Task: estimate the DFT (r2SCAN) result for AcAs [Fm-3m].
Answer: mean atomic volume 33.4 Å3/atom

Task: estimate the r2SCAN+rVV10 result for Sr₃AlSb₃ [Cmce].
Answer: mean atomic volume 34.1 Å3/atom

Q: What does r2SCANh give for ordered Ba₀.₂₅Sr₀.₇₅TiO₃ [P4/mmm]?
A: The mean atomic volume is 12.0 Å3/atom.

Q: What does DFT (r2SCAN) give for Na₆InSn₂ [Cmcm]?
A: The mean atomic volume is 26.4 Å3/atom.

Q: What does DFT (r2SCAN) give for Y3Ni6Ga2 [Im-3m]?
A: The mean atomic volume is 15.8 Å3/atom.

Task: estimate the r2SCAN+rVV10 result for Sn₂Te₃ [R3̄m].
Answer: mean atomic volume 31.7 Å3/atom

Task: estimate the r2SCAN+rVV10 result for TeSeBr [P1̄].
Answer: mean atomic volume 31.2 Å3/atom

Q: What does DFT (r2SCAN) give for WRh6Sn [P4/mmm]?
A: The mean atomic volume is 14.6 Å3/atom.

Q: What does DFT (r2SCAN) give for ordered BeSe₀.₅S₀.₅ [P4̄m2]?
A: The mean atomic volume is 15.8 Å3/atom.

Q: What does DFT (r2SCAN) give for langasite-type Ba₃Ga₃TaSi₂O₁₄?
A: The mean atomic volume is 14.3 Å3/atom.
In the lab, it shows a volume of 14.17 Å³/atom (298 K, diffraction).

Task: estimate the hybrid DFT (HSE06) result for α-Zn₃(PO₄)₂ [C2/c].
Answer: mean atomic volume 13.4 Å3/atom
In the lab, it shows a volume of 12.80 Å³/atom (diffraction).

Task: estimate the r2SCANh result for RaCa₃Ti₄O₁₂ [P4/mmm].
Answer: mean atomic volume 11.8 Å3/atom

Task: estimate the DFT (r2SCAN) result for CuAu-ordered CuInS2 [P-4m2].
Answer: mean atomic volume 21.2 Å3/atom
In the lab, CuInS2 (I-42d) shows a volume of 21.22 Å³/atom (diffraction).

Q: What does r2SCAN+rVV10 give for CaNiIn₂ [Cmcm]?
A: The mean atomic volume is 21.0 Å3/atom.

Task: estimate the DFT (r2SCAN) result for Ca₃CdO₄ [Cmmm].
Answer: mean atomic volume 13.5 Å3/atom

Q: What does HSE06+D3 give for Ag2SnSe2S [Cmc21]?
A: The mean atomic volume is 25.4 Å3/atom.

Task: estimate the DFT (r2SCAN) result for AgCuHgGeTe₄ [I4̄].
Answer: mean atomic volume 30.4 Å3/atom

Q: What does hybrid DFT (HSE06) give for PbPr₂Se₄ [I4̄2d]?
A: The mean atomic volume is 26.5 Å3/atom.

Task: estimate the r2SCAN+rVV10 result for Fe₅B₂ [Cmmm].
Answer: mean atomic volume 9.6 Å3/atom

Task: estimate the DFT (PBEsol) result for ordered Hf₀.₂₅Zr₀.₇₅N [R3̄m].
Answer: mean atomic volume 11.7 Å3/atom

Q: What does DFT (r2SCAN) give for BaRh2Ga2 [Fddd]?
A: The mean atomic volume is 21.5 Å3/atom.

Q: What does hybrid DFT (HSE06) give for Ga₂AlAsTe₃ [Cm]?
A: The mean atomic volume is 28.8 Å3/atom.

Task: estimate the DFT (r2SCAN) result for Zr5C4 [P-1].
Answer: mean atomic volume 14.6 Å3/atom

Task: estimate the r2SCAN+rVV10 result for MgZn2Se3 [Cc].
Answer: mean atomic volume 23.6 Å3/atom